First-principles data

| formula | symmetry | system | experiment | method | result |
|---|---|---|---|---|---|
| layered lithium cobalt dioxide | - | - | Poisson's ratio = 0.24 (pulse-echo ultrasound), longitudinal speed of sound = 6.961 km/s (polycrystal, 95% dense, ultrasonic pulse-echo), transverse speed of sound = 4.09 km/s (roughly, at 95% of full density, by pulse-echo ultrasound, on a textured polycrystal) | PET-OMAD-S (machine-learned potential) | second-order elastic constant C44 50.83 GPa; Hill-averaged Poisson ratio 0.259; isotropic aggregate V_P 7.303 km s⁻¹; S-wave velocity of the polycrystalline material 4.166 km s⁻¹; Debye temperature from elastic constants 692.3 K |
| WTaGe2Si2 | P4mm, tetragonal | - | - | MACE-MPA-0 (machine-learned potential) | second-order elastic constant C44 120.3 GPa; Hill-averaged Poisson ratio 0.217; isotropic aggregate V_P 5.665 km s⁻¹; S-wave velocity of the polycrystalline material 3.406 km s⁻¹; Debye temperature from elastic constants 456.3 K |
| antifluorite dilithium telluride | - | - | - | DFT-PBEsol | second-order elastic constant C44 21.23 GPa; Hill-averaged Poisson ratio 0.221; isotropic aggregate V_P 3.866 km s⁻¹; S-wave velocity of the polycrystalline material 2.314 km s⁻¹; Debye temperature from elastic constants 270.6 K |
| rock-salt YSe | Fm-3m | - | - | DFT-PBEsol | second-order elastic constant C44 14.90 GPa; Hill-averaged Poisson ratio 0.319; isotropic aggregate V_P 4.736 km s⁻¹; S-wave velocity of the polycrystalline material 2.441 km s⁻¹; Debye temperature from elastic constants 286.0 K |
| NiCuIn | I4mm, tetragonal | - | - | MACE-MPA-0 (machine-learned potential) | second-order elastic constant C44 58.99 GPa; Hill-averaged Poisson ratio 0.389 |
| matlockite-type SrFBr | P4/nmm | - | - | PET-OMAD-S (machine-learned potential) | second-order elastic constant C44 26.28 GPa; Hill-averaged Poisson ratio 0.275; isotropic aggregate V_P 3.876 km s⁻¹; S-wave velocity of the polycrystalline material 2.158 km s⁻¹; Debye temperature from elastic constants 258.4 K |
| chalcopyrite silver gallium disulfide | - | - | C44 = 24.1 GPa (chalcopyrite, Brillouin scattering), Poisson's ratio = 0.37, Debye temperature = 255 K | DFT-PBEsol | second-order elastic constant C44 26.94 GPa; Hill-averaged Poisson ratio 0.363; isotropic aggregate V_P 4.606 km s⁻¹; S-wave velocity of the polycrystalline material 2.137 km s⁻¹; Debye temperature from elastic constants 260.0 K |
| defect chalcopyrite CdGa2Se4 | I-4 | - | - | PET-OMAD-S (machine-learned potential) | second-order elastic constant C44 28.68 GPa; Hill-averaged Poisson ratio 0.264; isotropic aggregate V_P 3.412 km s⁻¹; S-wave velocity of the polycrystalline material 1.932 km s⁻¹; Debye temperature from elastic constants 217.9 K |
| body-centered cubic elemental lithium | - | - | C44 = 8.8 GPa (A2, single crystal, 298 K, adiabatic), plasma energy = 6.4 eV (Drude fit to optical data), Poisson's ratio = 0.36 (bcc, 298 K) | DFT-r2SCAN | second-order elastic constant C44 10.71 GPa; direction-averaged Drude plasma frequency 6.959 eV; mean ρ_0 × λ over crystal directions 9.673 10⁻¹⁶ Ω m²; Hill-averaged Poisson ratio 0.353 |
| α-calcium metal | - | - | C44 = 16 GPa, Poisson's ratio = 0.31 (fcc, polycrystal, derived from measured elastic moduli), longitudinal speed of sound = 4180 m/s (fcc (A1), 348 K), transverse speed of sound = 2.21 km/s (fcc (A1), 348 K) | DFT-PBEsol | second-order elastic constant C44 13.92 GPa; direction-averaged Drude plasma frequency 4.133 eV; mean ρ_0 × λ over crystal directions 11.70 10⁻¹⁶ Ω m²; Hill-averaged Poisson ratio 0.302; isotropic aggregate V_P 4.198 km s⁻¹; S-wave velocity of the polycrystalline material 2.237 km s⁻¹ |
| MoWC2 | P-3m1, trigonal | - | - | PET-OMAD-S (machine-learned potential) | second-order elastic constant C44 295.4 GPa; Hill-averaged Poisson ratio 0.218; isotropic aggregate V_P 7.521 km s⁻¹; S-wave velocity of the polycrystalline material 4.517 km s⁻¹; Debye temperature from elastic constants 683.3 K |
| hexagonal tantalum diboride | - | - | Debye temperature = 452 K (calorimetric, low temperature, acoustic modes only convention, low-temperature heat capacity) | PET-OMAD-S (machine-learned potential) | second-order elastic constant C44 222.2 GPa; frequency of the highest optical mode at Γ in the computed cell 776.9 cm^-1; Hill-averaged Poisson ratio 0.223; isotropic aggregate V_P 6.415 km s⁻¹; S-wave velocity of the polycrystalline material 3.830 km s⁻¹; Debye temperature from elastic constants 605.9 K |
| zircon-type LuVO4 | I41/amd | - | - | DFT-PBEsol | second-order elastic constant C44 46.51 GPa; Hill-averaged Poisson ratio 0.334; isotropic aggregate V_P 5.905 km s⁻¹; S-wave velocity of the polycrystalline material 2.946 km s⁻¹; Debye temperature from elastic constants 421.9 K |
| HfMoVC2 | R3m, rhombohedral | - | - | SevenNet-0 (machine-learned potential) | second-order elastic constant C44 67.60 GPa; Hill-averaged Poisson ratio 0.362; isotropic aggregate V_P 6.035 km s⁻¹; S-wave velocity of the polycrystalline material 2.807 km s⁻¹; Debye temperature from elastic constants 407.4 K |
| Na3As | P63/mmc | - | - | DFT-PBEsol | second-order elastic constant C44 10.29 GPa; Hill-averaged Poisson ratio 0.251; isotropic aggregate V_P 4.169 km s⁻¹; S-wave velocity of the polycrystalline material 2.405 km s⁻¹; Debye temperature from elastic constants 273.2 K |
| L12 scandium trialuminide | - | under an applied pressure of 15 GPa | ScAl3 (L1_2, Pm-3m) at ambient pressure: Poisson's ratio = 0.22 (298 K) | DFT-PBEsol | second-order elastic constant C44 116.8 GPa; Hill-averaged Poisson ratio 0.209; isotropic aggregate V_P 9.101 km s⁻¹; S-wave velocity of the polycrystalline material 5.518 km s⁻¹; Debye temperature from elastic constants 738.1 K |
| chalcopyrite copper indium ditelluride | - | - | Poisson's ratio = 0.313, longitudinal speed of sound = 3.52 km/s (at room temperature, by ultrasonic pulse-echo, on a polycrystal), transverse speed of sound = 1.85 km/s (at room temperature, by ultrasonic pulse-echo, on a polycrystal), Debye temperature = 195 K (calorimetric, specific heat) | DFT-PBEsol | second-order elastic constant C44 28.35 GPa; Hill-averaged Poisson ratio 0.322; isotropic aggregate V_P 3.606 km s⁻¹; S-wave velocity of the polycrystalline material 1.846 km s⁻¹; Debye temperature from elastic constants 199.0 K |
| NaAlSi | P4/nmm, tetragonal | under an applied pressure of 2 GPa | NaAlSi (tetragonal anti-PbFCl type, P4/nmm) at ambient pressure: Debye temperature = 385 K (calorimetric, low-temperature heat capacity) | PET-OMAD-S (machine-learned potential) | second-order elastic constant C44 21.13 GPa; Hill-averaged Poisson ratio 0.279; isotropic aggregate V_P 6.071 km s⁻¹; S-wave velocity of the polycrystalline material 3.364 km s⁻¹; Debye temperature from elastic constants 413.9 K |
| Ca3NSb | Pm-3m | - | - | DFT-PBEsol | second-order elastic constant C44 52.64 GPa; Hill-averaged Poisson ratio 0.167; isotropic aggregate V_P 5.902 km s⁻¹; S-wave velocity of the polycrystalline material 3.731 km s⁻¹; Debye temperature from elastic constants 435.1 K |
| HgZnTe2 | P-4m2, tetragonal | - | - | PET-OMAD-S (machine-learned potential) | second-order elastic constant C44 23.90 GPa; Hill-averaged Poisson ratio 0.336; isotropic aggregate V_P 3.099 km s⁻¹; S-wave velocity of the polycrystalline material 1.541 km s⁻¹; Debye temperature from elastic constants 163.6 K |
| metallic silver | - | - | C44 = 46.1 GPa, plasma energy = 9.1 eV (Drude model parameter), Poisson's ratio = 0.367 (fcc), longitudinal speed of sound = 3600 m/s, or 3.6 km/s (typical value), transverse speed of sound = 1.61 km/s (isotropic) | DFT-r2SCAN | second-order elastic constant C44 45.21 GPa; direction-averaged Drude plasma frequency 9.331 eV; mean ρ_0 × λ over crystal directions 8.512 10⁻¹⁶ Ω m²; Hill-averaged Poisson ratio 0.369; isotropic aggregate V_P 3.712 km s⁻¹; S-wave velocity of the polycrystalline material 1.689 km s⁻¹ |
| TaRu2Al | P4/mmm, tetragonal | - | - | SevenNet-0 (machine-learned potential) | second-order elastic constant C44 56.30 GPa; Hill-averaged Poisson ratio 0.393; isotropic aggregate V_P 5.310 km s⁻¹; S-wave velocity of the polycrystalline material 2.229 km s⁻¹; Debye temperature from elastic constants 306.5 K |
| TiSiC2 | P-4m2, tetragonal | - | - | PET-MAD-S 1.6 (machine-learned potential) | second-order elastic constant C44 86.13 GPa; Hill-averaged Poisson ratio 0.313; isotropic aggregate V_P 9.141 km s⁻¹; S-wave velocity of the polycrystalline material 4.769 km s⁻¹; Debye temperature from elastic constants 700.2 K |
| defect chalcopyrite HgAl2S4 | - | - | - | PET-OMAD-S (machine-learned potential) | second-order elastic constant C44 30.74 GPa; Hill-averaged Poisson ratio 0.262; isotropic aggregate V_P 4.129 km s⁻¹; S-wave velocity of the polycrystalline material 2.345 km s⁻¹; Debye temperature from elastic constants 276.5 K |
| Rh | Fm-3m | at 20 GPa | Rh (Fm-3m) at ambient pressure: Poisson's ratio = 0.26 (polycrystal, 295 K), transverse speed of sound = 3.64 km/s, Debye temperature = 500 K (calorimetric, low-temperature heat capacity); Rh (fcc, Fm-3m) at ambient pressure: C44 = 184 GPa (300 K), longitudinal speed of sound = 6.19 km/s (293 K) | DFT-PBEsol | second-order elastic constant C44 264.5 GPa; Hill-averaged Poisson ratio 0.271; isotropic aggregate V_P 7.132 km s⁻¹; S-wave velocity of the polycrystalline material 3.995 km s⁻¹; Debye temperature from elastic constants 566.4 K |
| NaSrSb | P-62m, hexagonal | - | - | PET-MAD-S 1.6 (machine-learned potential) | second-order elastic constant C44 25.68 GPa; Hill-averaged Poisson ratio 0.197; isotropic aggregate V_P 3.847 km s⁻¹; S-wave velocity of the polycrystalline material 2.364 km s⁻¹; Debye temperature from elastic constants 245.4 K |
| SiSn | P-6m2, hexagonal | under biaxial strain of -2.4% in the (0001) plane | - | DFT-PBEsol | second-order elastic constant C44 26.34 GPa; energy relative to the unstrained structure 15.20 meV per atom; mean biaxial stress (tension positive) -3.800 GPa; Hill-averaged Poisson ratio 0.290; isotropic aggregate V_P 5.034 km s⁻¹; S-wave velocity of the polycrystalline material 2.738 km s⁻¹ |
| NbRuPtIr | P4mm, tetragonal | - | - | PET-MAD-S 1.6 (machine-learned potential) | second-order elastic constant C44 66.69 GPa; Hill-averaged Poisson ratio 0.339; isotropic aggregate V_P 4.725 km s⁻¹; S-wave velocity of the polycrystalline material 2.331 km s⁻¹; Debye temperature from elastic constants 314.3 K |
| ScInN2 | R3m, rhombohedral | - | - | PET-OMat-S (machine-learned potential) | second-order elastic constant C44 37.01 GPa; Hill-averaged Poisson ratio 0.333; isotropic aggregate V_P 6.129 km s⁻¹; S-wave velocity of the polycrystalline material 3.064 km s⁻¹; Debye temperature from elastic constants 411.7 K |
| hexagonal close-packed lutecium | - | under an applied pressure of 0.5 GPa | Lu (P63/mmc) at ambient pressure: C44 = 26.8 GPa (single crystal), Poisson's ratio = 0.261 (298 K), longitudinal speed of sound = 2.765 km/s (293 K), transverse speed of sound = 1.574 km/s (293 K), Debye temperature = 183.2 K (calorimetric, value at 0 K) | PET-OMAD-S (machine-learned potential) | second-order elastic constant C44 22.28 GPa; Hill-averaged Poisson ratio 0.265; isotropic aggregate V_P 2.816 km s⁻¹; S-wave velocity of the polycrystalline material 1.593 km s⁻¹; Debye temperature from elastic constants 176.3 K |
| cadmoselite (cadmium(II) selenide) | - | under an applied pressure of 1 GPa | CdSe (P63mc) at ambient pressure: Poisson's ratio = 0.37, longitudinal speed of sound = 3.86 km/s (single crystal, 300 K, piezoelectrically active mode), transverse speed of sound = 1.622 km/s (polycrystal, 295 K, ultrasonic pulse-echo), Debye temperature = 180 K; CdSe (hexagonal, P63mc) at ambient pressure: C44 = 13.17 GPa | PET-OMAD-S (machine-learned potential) | second-order elastic constant C44 11.73 GPa; Hill-averaged Poisson ratio 0.389; isotropic aggregate V_P 3.582 km s⁻¹; S-wave velocity of the polycrystalline material 1.526 km s⁻¹; Debye temperature from elastic constants 169.9 K |
| TiMo2 | P-3m1, trigonal | - | - | EAM (force field) | second-order elastic constant C44 72.22 GPa; Hill-averaged Poisson ratio 0.292; isotropic aggregate V_P 5.987 km s⁻¹; S-wave velocity of the polycrystalline material 3.242 km s⁻¹; Debye temperature from elastic constants 424.6 K |